Computed values

We ran MACE-MPA-0 (machine-learned potential) on La2Fe17 (R-3m) (-2% biaxial strain in the (0001) plane) and found that its volume is 13.9 Å³ per atom.
When HfTaMo2Ge2 (P4mm) is calculated with PET-OMAD-S (machine-learned potential), the volume is 16.4 Å³ per atom.
When K4Ca4AsP3 (I4mm) is calculated with PBEsol, the volume is 31.0 Å³ per atom.
We ran HSE06 on MnFeNi4Ga2 (P4/mmm) (+1% uniaxial strain along [001]) (remark: doubtful: it relaxed to a cell whose proportions differ from the given one's by over 8%) and found that its volume is 12.2 Å³ per atom.
When La2NiCuGe2 (P-6m2) (+1% biaxial strain in the (0001) plane) is calculated with PBEsol, the volume is 21.1 Å³ per atom.
When Na2CdPb (Cmcm) is calculated with r2SCAN, the volume is 28.9 Å³ per atom. Experiment gives Na2CdPb (F-43m) a volume of 25.22 Å³/atom (diffraction).
When Cr4Al3 (I4/mmm) (+0.8% biaxial strain in the (001) plane) is calculated with MACE-MPA-0 (machine-learned potential), the volume is 13.1 Å³ per atom.
When Sn3SSeTe (Imm2) is calculated with PBEsol, the volume is 27.0 Å³ per atom.
We ran r2SCAN on CrB2 (R-3m) (-2.4% biaxial strain in the (10-10) plane) and found that its volume is 7.5 Å³ per atom. In the lab, unstrained CrB2 (P6/mmm) shows a volume of 7.82 Å³/atom (diffraction).
We ran r2SCAN on BeAg2SnSe4 (I-42m) (+1% biaxial strain in the (001) plane) and found that its volume is 24.7 Å³ per atom.
We ran CHGNet 0.3.0 (machine-learned potential) on hexagonal Mn5Ge3 (P63/mcm) (+1.2% biaxial strain in the (0001) plane) and found that its volume is 13.9 Å³ per atom.
We ran Tersoff (force field) on 8H-SiC (P63mc) and found that its volume is 10.4 Å³ per atom. Measurements on it find a volume of 10.34 Å³/atom (8-layer polytype, diffraction).